[GGA-PBE] cubic rubidium chloride (RbCl) (Pm3̄m), +0.5% biaxial strain in the (110) plane: cell volume per atom = 32 Å^3/atom; vs experimental value: unstrained RbCl (Fm-3m): volume 35.63 Å³/atom (diffraction)
[GGA-PBE] vacancy-ordered double perovskite Cs2SnCl6 (Fm-3m): cell volume per atom = 34 Å^3/atom; vs experimental value: volume 30.97 Å³/atom (diffraction)
[MACE-MPA-0 (machine-learned potential)] orthorhombic hafnium titanium germanide HfTiGe₂ (Pmmn) (remark: doubtful): cell volume per atom = 18 Å^3/atom
[WC] trigonal Ga₂AlAsSb₂ (P3m1): cell volume per atom = 27 Å^3/atom
[GGA-PBEsol] beta-silicon nitride, +0.75% biaxial strain in the (11-20) plane: cell volume per atom = 11 Å^3/atom; vs experimental value: unstrained Si3N4 (P63/m): volume 10.39 Å³/atom (150 K, diffraction)
[PET-OMat-S (machine-learned potential)] tetragonal Nb-Fe-Co-Cu compound NbFeCo₃Cu₃ (P4̄m2), -3.6% uniaxial strain along [001]: cell volume per atom = 12 Å^3/atom
[GGA-PBE] orthorhombic Cd₃ZnTe₂Se₂ (Cmm2): cell volume per atom = 31 Å^3/atom
[PET-MAD-S 1.6 (machine-learned potential)] monoclinic V-W compound V₂W₃ (C2/m): cell volume per atom = 15 Å^3/atom